Calculated properties

Formula  Space group  System  Theory  Remark  Result  measured
CoPdSi2  Pmc21  -  DFT (LDA)  -  ρ 7.260 g/cm^3; average nearest-neighbor distance 2.287 angstrom; unit-cell parameter a 3.211 angstrom; unit-cell parameter b 5.951 angstrom; length of lattice vector c 5.303 angstrom; average of the 10 shortest interatomic distances from the Co site 2.480 angstrom  -
Mo2WTaC4  P3m1, No. 156  fixed TaWMo2N4 cell  r2SCAN+rVV10  -  mean density of states in a window of roughly ±0.2 eV centred on EF 0.327 states/eV per atom  -
NiIr2CoSi4  Pm, No. 6  -  MACE-MPA-0 (machine-learned potential)  -  frequency of the lowest Γ-point optical mode (negative values denote imaginary frequencies) 95.25 cm^-1  -
VNb2WO8  Pmmm, No. 47  -  DFT-PBE  -  formation enthalpy -2.33 eV atom⁻¹  -
NbTaTiN3  C2/m, No. 12  -  PET-MAD-S 1.6 (machine-learned potential)  -  Γ-point frequency of the computational cell's topmost phonon branch 594.7 cm^-1; configurational energy (Imm2 ordering taken as zero) -1.148 meV/atom  -
AuTeI  P21/c, No. 14  -  r2SCAN+rVV10  -  computed smallest direct gap 0.997 eV  optical gap = 0.9 eV (approximate value, spectral reflectance)
SnS2 (stannic sulfide)  -  two-dimensional (2D) nanosheet  PET-OMat-S (machine-learned potential)  without LO-TO splitting  ω_max(Γ) 349 cm^-1  -
Ru (elemental ruthenium)  -  -  r2SCAN+D3(BJ)  -  volume per atom 13.4 Å³ per atom  volume = 13.57 Å³/atom (diffraction)
NaBO2  P21/c  -  DFT-PBEsol  -  computed band-gap energy 4.25 eV  -
ordered W0.5Mo0.5Se2  P-6m2, No. 187  (0001) plane strained biaxially by +0.75%  GFN1-xTB (tight binding)  -  frequency of the lowest Γ-point optical mode (negative values denote imaginary frequencies) 19.07 cm^-1  -
ordered Ga0.75Al0.25N  Cm, No. 8  -  MACE-MPA-0 (machine-learned potential)  -  volume per atom 11.4 Å³ per atom  -
SnGe3O8  P2  +2% uniaxial strain along [001], other dimensions held  DFT-PBEsol  without LO-TO splitting  ω_max(Γ) 747 cm^-1  -
Ga2AlSb3  I-4m2, No. 119  -  CHGNet 0.3.0 (machine-learned potential)  -  volume per atom 29.8 Å³ per atom  -
β-cobalt metal  -  ferromagnetic (001) sheets with alternating magnetization  DFT (r2SCAN)  -  computed band-gap energy 0.00 eV  Co (A1, Fm-3m): band gap = 0 eV (metallic, no gap)
orthorhombic TBCCO-2201  Cmce, No. 64  (001) plane strained biaxially by -2.4%  DFT-PBE  doubtful  average of the two in-plane principal stresses (tension taken as positive) -3.479 GPa  -
CuAu-ordered Ga0.5Al0.5N  -  +2% biaxial strain in (001), no Poisson relaxation  RPBE  -  total energy per atom referenced to zero strain 10.85 meV/atom; average of the two in-plane principal stresses (tension taken as positive) 7.186 GPa  -